Within PET-OMat-S (machine-learned potential), TaCo₅Al₄ (No. 123) (under an applied pressure of 3 GPa) is found to have an atomic volume of 11.9 Å³ per atom. Within MS-PBEl, Sr₆Pt₂Au (No. 162) (-2.4% equibiaxial strain in (0001)) is found to have an atomic volume of 39.1 Å³ per atom. Within MACE-MPA-0 (machine-learned potential), Y₄Au₄SiGe₃ (No. 8) (+1.2% equibiaxial strain in (010)) is found to have an atomic volume of 21.3 Å³ per atom. Within PBEsol, La₂Y₂Ge₂O (No. 139) is found to have an atomic volume of 23.6 Å³ per atom. Within PBEsol, CoCu11 (C2/m) is found to have an atomic volume of 11.2 Å³ per atom. Within MACE-MPA-0 (machine-learned potential), PtGeO (No. 29) is found to have an atomic volume of 14.6 Å³ per atom. BaSnF₆ (No. 225) (-0.8% equibiaxial strain in (111)) was studied in r2SCAN, where its atomic volume equals 23.6 Å³ per atom. Within HSE06, SrGeF6 (R-3) is found to have an atomic volume of 17.6 Å³ per atom. CaYLi₂In₂ (No. 164) was studied in PBEsol, where its atomic volume equals 24.3 Å³ per atom. V10NbW (P2/m) was studied in PBEsol, where its atomic volume equals 13.6 Å³ per atom. Within SevenNet-l3i5 (machine-learned potential), ZrTaCoSi₂ (No. 119) is found to have an atomic volume of 15.9 Å³ per atom. NbRuCoIr (No. 216) was studied in PBEsol, where its atomic volume equals 13.9 Å³ per atom. cubic BaTiO₃ (No. 221) was studied in r2SCAN, where its atomic volume equals 12.8 Å³ per atom. As measured, it has a volume of 12.87 Å³/atom (diffraction). Within HSEsol, D019 WCo₃ (No. 194) (+1.2% equibiaxial strain in (0001)) (remark: doubtful) is found to have an atomic volume of 11.4 Å³ per atom. As measured, unstrained WCo3 (P63/mmc) has a volume of 11.69 Å³/atom (diffraction). LiFe₂B₂ (No. 139) was studied in LDA, where its atomic volume equals 9.0 Å³ per atom. CdO (No. 225) was studied in rev-vdW-DF2, where its atomic volume equals 13.3 Å³ per atom. In the lab, it shows a volume of 12.95 Å³/atom (diffraction).